{"compound": "Ge3AsP2", "space_group": "C2/m, #12", "method": "hybrid DFT (HSE06)", "electronic part of the relative permittivity (εel)": 10.8, "optical index n": 3.29, "linear birefringence": 0.292, "sub-bandgap reflectance": 0.285, "optical polarizability [Å³ per formula unit]": 24.4}
{"compound": "MgZn3W4O16", "space_group": "P2", "method": "DFT (r2SCAN)", "electronic part of the relative permittivity (εel)": 4.70, "lattice contribution to the static dielectric constant": 12.0, "optical index n": 2.17, "linear birefringence": 0.156, "sub-bandgap reflectance": 0.136, "optical polarizability [Å³ per formula unit]": 34.6}
{"compound": "Sr2GeS4", "space_group": "P2_1/m, #11", "method": "r2SCAN and r2SCAN+rVV10", "remark": "has imaginary modes", "electronic part of the relative permittivity (εel)": 4.64, "optical index n": 2.15, "linear birefringence": 0.016, "sub-bandgap reflectance": 0.134, "optical polarizability [Å³ per formula unit]": 22.7, "largest ωLO among the polar modes [cm-1]": 438}
{"compound": "Ti2Ca2SrO7", "space_group": "I4/mmm, #139", "method": "hybrid DFT (HSE06)", "electronic part of the relative permittivity (εel)": 4.51, "optical index n": 2.12, "linear birefringence": 0.007, "sub-bandgap reflectance": 0.129, "optical polarizability [Å³ per formula unit]": 18.9}
{"compound": "CsSmS2", "space_group": "R-3m", "method": "hybrid DFT (HSE06)", "electronic part of the relative permittivity (εel)": 4.51, "optical index n": 2.12, "linear birefringence": 0.137, "sub-bandgap reflectance": 0.129, "optical polarizability [Å³ per formula unit]": 15.4}
{"compound": "BiCd2O6As", "space_group": "Cmc2_1, #36", "method": "DFT (r2SCAN)", "electronic part of the relative permittivity (εel)": 4.14, "lattice contribution to the static dielectric constant": 10.7, "optical index n": 2.04, "linear birefringence": 0.124, "sub-bandgap reflectance": 0.116, "optical polarizability [Å³ per formula unit]": 17.3}
{"compound": "PZT 50/50", "space_group": "R3m, #160", "experiment": "PbZr0.5Ti0.5O3 (alloy, P4mm): refractive index = 2.54 (film, ellipsometry at 633 nm); PbZr0.5Ti0.5O3 (perovskite, P4mm): electronic permittivity = 5.64 (film, spectroscopic ellipsometry)", "method": "DFT (r2SCAN)", "remark": "has imaginary modes", "electronic part of the relative permittivity (εel)": 6.11, "lattice contribution to the static dielectric constant": 118, "optical index n": 2.47, "linear birefringence": 0.094, "sub-bandgap reflectance": 0.180, "optical polarizability [Å³ per formula unit]": 20.3}
{"compound": "CoCuSrF6", "space_group": "C2, #5", "method": "hybrid DFT (HSE06)", "electronic part of the relative permittivity (εel)": 2.17, "optical index n": 1.47, "linear birefringence": 0.047, "sub-bandgap reflectance": 0.037, "optical polarizability [Å³ per formula unit]": 8.59}
{"compound": "Cu2Sr5O8", "space_group": "I4/mmm, #139", "method": "hybrid DFT (HSE06)", "electronic part of the relative permittivity (εel)": 4.13, "optical index n": 2.03, "linear birefringence": 0.285, "sub-bandgap reflectance": 0.116, "optical polarizability [Å³ per formula unit]": 25.9}
{"compound": "ZnVMoO4", "space_group": "C2/c", "method": "r2SCAN+U and HSE06", "electronic part of the relative permittivity (εel)": 5.24, "lattice contribution to the static dielectric constant": 6.48, "optical index n": 2.29, "linear birefringence": 0.261, "sub-bandgap reflectance": 0.154, "optical polarizability [Å³ per formula unit]": 11.1}
{"compound": "iron(II) thiocyanate", "space_group": "C2/m, #12", "method": "hybrid DFT (HSE06)", "electronic part of the relative permittivity (εel)": 4.02, "optical index n": 2.00, "linear birefringence": 0.649, "sub-bandgap reflectance": 0.112, "optical polarizability [Å³ per formula unit]": 13.8}
{"compound": "Ga2MnMgO6", "space_group": "R3, #146", "method": "hybrid DFT (HSE06)", "electronic part of the relative permittivity (εel)": 4.50, "optical index n": 2.12, "linear birefringence": 0.046, "sub-bandgap reflectance": 0.129, "optical polarizability [Å³ per formula unit]": 12.4}
{"compound": "PZO", "space_group": "Pbam, #55", "experiment": "electronic permittivity = 4.8, refractive index = 2.16 (at 589 nm, least principal value)", "method": "DFT (r2SCAN)", "electronic part of the relative permittivity (εel)": 5.65, "lattice contribution to the static dielectric constant": 94.1, "optical index n": 2.38, "linear birefringence": 0.055, "sub-bandgap reflectance": 0.166, "optical polarizability [Å³ per formula unit]": 10.4}
{"compound": "GaNdBaO4", "space_group": "P2_12_12_1, #19", "method": "DFT (r2SCAN)", "electronic part of the relative permittivity (εel)": 4.06, "lattice contribution to the static dielectric constant": 14.3, "optical index n": 2.02, "linear birefringence": 0.018, "sub-bandgap reflectance": 0.113, "optical polarizability [Å³ per formula unit]": 12.5}
{"compound": "TaCu2RbSe4", "space_group": "Ama2, #40", "method": "hybrid DFT (HSE06)", "electronic part of the relative permittivity (εel)": 5.12, "optical index n": 2.26, "linear birefringence": 0.189, "sub-bandgap reflectance": 0.150, "optical polarizability [Å³ per formula unit]": 28.7}
{"compound": "Mg3Nb2O8", "space_group": "C2/m", "method": "hybrid DFT (HSE06)", "electronic part of the relative permittivity (εel)": 3.36, "optical index n": 1.83, "linear birefringence": 0.043, "sub-bandgap reflectance": 0.086, "optical polarizability [Å³ per formula unit]": 16.1}